Calculated properties

- Nb₂Ni (space group I4/mcm), +1.6% equibiaxial strain in (100): r2SCAN average DOS within approximately ±0.2 eV of the Fermi level 1.100 states/eV per atom, elastic strain energy 6.643 meV per atom, mean in-plane stress σ_∥ (positive = tensile) 4.228 GPa
- marcasite-type RuAs₂ (space group Pnnm): r2SCAN lowest zone-center optical phonon frequency (negative if imaginary) 134.1 cm^-1, average κ_L at 300 K 34.37 W/m-K, mean κ_lat of the monoisotopic crystal at T = 300 K 37.52 W/m-K; vs observed: thermal conductivity 16 W/(m K) (polycrystal, 295 K, laser flash)
- CdHg₅Te₆ (space group P31m): r2SCAN0 (remark: doubtful: the k-mesh, or the interpolation on it, may be too coarse) calculated band gap 1.1 eV
- SrMgZn₅ (space group I4̄m2): PBEsol (remark: without LO-TO splitting) top zone-centre optical mode 309 cm^-1
- HfZrTiS₆ (space group Cm), -1.2% uniaxial strain parallel to [010]: r2SCAN+D3(BJ) elastic strain energy 1.419 meV per atom, longitudinal stress in uniaxial tension (+) or compression (−) -1.776 GPa
- TiPt2O6 (space group P-31m): r2SCAN average electron effective mass 0.63 m_e
- V₂Al₃ (space group P4/m): PET-MAD-S 1.6 (machine-learned potential) cell volume per atom 14 Å3/atom
- YC (space group R3̄m): PBEsol average DOS within approximately ±0.2 eV of the Fermi level 0.507 states/eV per atom, ⟨v_F⟩ 3.776 10⁵ m/s, unscreened plasma energy averaged over polarisation directions 4.460 eV, in-plane Drude plasma frequency 5.315 eV, intraband plasma energy for polarisation parallel to the c axis 1.779 eV, ρ_0λ averaged over transport directions 12.42 10⁻¹⁶ Ω m²
- BaLaCu₂Sn₂ (space group P3̄m1): HSE06 (remark: doubtful: it includes the strain energy of another functional's geometry) heat of formation -0.6 eV/atom
- LaAg₂Ga₂ (space group I4/mmm): r2SCAN average DOS within approximately ±0.2 eV of the Fermi level 0.498 states/eV per atom, unscreened plasma energy averaged over polarisation directions 5.559 eV, in-plane Drude plasma frequency 4.953 eV, intraband plasma energy for polarisation parallel to the c axis 6.606 eV, ρ_0λ averaged over transport directions 12.44 10⁻¹⁶ Ω m², ab-plane ρ × λ 15.04 10⁻¹⁶ Ω m²
- MgTl₂SiSe₄ (space group I4̄2m): PBEsol heat of formation -0.6 eV/atom
- rock-salt CaO, +1.6% equibiaxial strain in (111): r2SCAN (remark: without LO-TO splitting) top zone-centre optical mode 268 cm^-1; vs observed: unstrained CaO (Fm-3m): highest zone-centre phonon 311 cm⁻¹